{"compound": "antiperovskite ErRh3C", "method": "GGA-PBEsol", "magnetization M [μB/atom]": 0.57}
{"compound": "PbSi3C4", "space_group": "P3m1, No. 156", "method": "DFT-LDA", "mean atomic volume [A^3/atom]": 11.7}
{"compound": "NiAs-type MoN", "space_group": "P63/mmc", "system": "+1.5% biaxial strain in the (0001) plane", "method": "SevenNet-0 (machine-learned potential)", "E(ε) − E(0) [meV/atom]": 7.930, "mean in-plane normal stress in the tension-positive convention [GPa]": 8.315}
{"compound": "GeC3Si6", "space_group": "Cm, No. 8", "system": "biaxial ε_∥ = +1%, (001) plane", "method": "GGA-PBEsol", "a [Å]": 11.50, "b-axis lattice constant [Å]": 3.367, "cell length c [Å]": 8.438, "ρ [g/cm^3]": 3.222, "⟨d_NN⟩ [Å]": 1.905, "minimum first-shell coordination distance d_min of C [Å]": 1.585}
{"compound": "YSc2In2N5", "space_group": "Imm2, No. 44", "system": "biaxial ε_∥ = +0.8%, (001) plane", "method": "HSE", "theoretical minimum direct energy gap [eV]": 2.509}
{"compound": "CdZn3S4", "space_group": "Pm, No. 6", "system": "biaxial ε_∥ = -0.8%, (100) plane", "method": "Stillinger-Weber (force field)", "E(ε) − E(0) [meV/atom]": 1.196, "mean in-plane normal stress in the tension-positive convention [GPa]": -1.127}
{"compound": "B2 WMo", "space_group": "Pm-3m, No. 221", "system": "-4.5% [111] uniaxial strain", "method": "PET-OMAD-S (machine-learned potential)", "lowest Γ-point phonon frequency excluding acoustic modes (imaginary reported as negative) [cm^-1]": 181.8}
{"compound": "Ru3Te5Se", "space_group": "Cm, No. 8", "method": "GGA-PBE", "mean atomic volume [A^3/atom]": 23.5}
{"compound": "ZrGeSiO6", "space_group": "P2, No. 3", "method": "r²SCAN", "remark": "doubtful", "hole effective mass (harmonic mean over directions) [m0]": 2.628}
{"compound": "nickel hydride (NiH)", "space_group": "Fm-3m, No. 225", "method": "WC", "theoretical band-gap energy [eV]": 0.00}
{"compound": "Hf2ZrTiO8", "space_group": "C222, No. 21", "system": "biaxial ε_∥ = +1.2%, (001) plane", "method": "r2SCAN+D3(BJ)", "mean atomic volume [A^3/atom]": 13.5}
{"compound": "D023 hafnium trialuminide", "space_group": "I4/mmm, No. 139", "system": "+2% uniaxial deformation along [001], cell otherwise fixed", "method": "DFT-LDA", "theoretical band-gap energy [eV]": 0.00, "measured": "unstrained HfAl3 (I4/mmm): band gap = 0 eV (metallic, no gap)"}
{"compound": "GeSi3O8", "space_group": "P2/m, No. 10", "method": "rigid-ion Morse (force field)", "mean atomic volume [A^3/atom]": 8.6}
{"compound": "GaAl2P2As", "space_group": "Imm2", "method": "DFT-LDA", "formation energy [eV atom⁻¹]": -0.50}
{"compound": "In3GaTeSe3", "space_group": "P3m1", "system": "-1% uniaxial strain along [0001]", "method": "HSE06@PBE", "theoretical band-gap energy [eV]": 0.86}
{"compound": "BAl3As4", "space_group": "Amm2, No. 38", "system": "ε_biax = +3% in the (100) plane, all other strains zero", "method": "GGA-PBEsol", "⟨d_NN⟩ [Å]": 2.321, "minimum first-shell coordination distance d_min of B [Å]": 2.201, "longest B–neighbour distance in the first coordination sphere [Å]": 2.293}
{"compound": "hexagonal tungsten(VI) oxide", "space_group": "P6/mmm, No. 191", "method": "DFT-LDA", "stiffness matrix element C33 [GPa]": 621.9, "stiffness matrix element C44 [GPa]": 59.23, "Poisson's ratio (Hill)": 0.245, "longitudinal sound speed in the polycrystalline material [km s⁻¹]": 7.363, "isotropic aggregate V_S [km s⁻¹]": 4.279, "θ_D^el [K]": 574.7, "measured": "WO3 (phase not stated): Debye temperature = 380 K (1 to 55 K, calorimetric, heat capacity)"}
{"compound": "TiMoSe2S2", "space_group": "P-6m2", "system": "on the lattice of WMoSe2S2", "method": "PBE+D3(BJ)", "electronic DOS g(E_F) [states/eV per atom]": 0.265}
{"compound": "CdLaYO4", "space_group": "I4mm, No. 107", "method": "SevenNet-0 (machine-learned potential)", "lowest Γ-point phonon frequency excluding acoustic modes (imaginary reported as negative) [cm^-1]": -159.8}
{"compound": "W4S5Se3", "space_group": "Pm", "system": "-1% biaxial strain in the (001) plane", "method": "GW (G₀W₀@PBE)", "theoretical band-gap energy [eV]": 1.23}
{"compound": "WCr7", "space_group": "P2/m, No. 10", "method": "PET-OMat-S (machine-learned potential)", "formation energy [eV atom⁻¹]": 0.06}
{"compound": "TiNbN2", "space_group": "P2/m, No. 10", "method": "GGA-PBEsol", "remark": "doubtful: it includes the strain energy of another functional's geometry", "formation energy [eV atom⁻¹]": -1.79}
{"compound": "bromine trifluoride (BrF3)", "space_group": "Cmc21, No. 36", "system": "+3% uniaxial deformation along [001], cell otherwise fixed", "method": "HSE06@PBE", "theoretical band-gap energy [eV]": 3.99}
{"compound": "half-Heusler TaFeSb", "method": "MS2", "effective mass of electrons [m0]": 0.34}
{"compound": "GaVCSn", "space_group": "P3m1, No. 156", "method": "GGA-PBE", "magnetization M [μB/atom]": 0.08}
{"compound": "LaSc2N3", "space_group": "P-3m1, No. 164", "system": "lattice parameters set to YSc2N3 values", "method": "GGA-PBEsol", "G_Hill [GPa]": 130.4, "Young's modulus (Voigt–Reuss–Hill average) [GPa]": 329.9, "stiffness matrix element C11 [GPa]": 367.8, "stiffness matrix element C12 [GPa]": 130.9, "stiffness matrix element C13 [GPa]": 172.2, "stiffness matrix element C33 [GPa]": 438.9}
{"compound": "TaNb3As2Sb2", "space_group": "Cm", "method": "B3LYP", "theoretical minimum direct energy gap [eV]": 0.589}
{"compound": "aluminium tantalate (AlTaO4)", "space_group": "C2/m, No. 12", "system": "biaxial ε_∥ = -1%, (001) plane", "method": "SevenNet-0 (machine-learned potential)", "mean atomic volume [A^3/atom]": 11.9, "measured": "unstrained AlTaO4 (C2/m): volume = 11.73 Å³/atom (diffraction)"}
{"compound": "Ba2TiSnO6", "space_group": "Amm2, No. 38", "system": "+0.8% [100] uniaxial strain", "method": "PET-OMat-S (machine-learned potential)", "mean atomic volume [A^3/atom]": 14.2}
{"compound": "Li8SrCdB4O12", "space_group": "P2/m, No. 10", "method": "PBE+D3(BJ)", "effective mass of electrons [m0]": 0.72}
{"compound": "GeZr2TiO8", "space_group": "C2/m, No. 12", "method": "GGA-PBEsol", "hole effective mass (harmonic mean over directions) [m0]": 1.830}
{"compound": "1T-PtSe2", "space_group": "P-3m1", "method": "PBE+D3(BJ)", "incompressibility [GPa]": 71}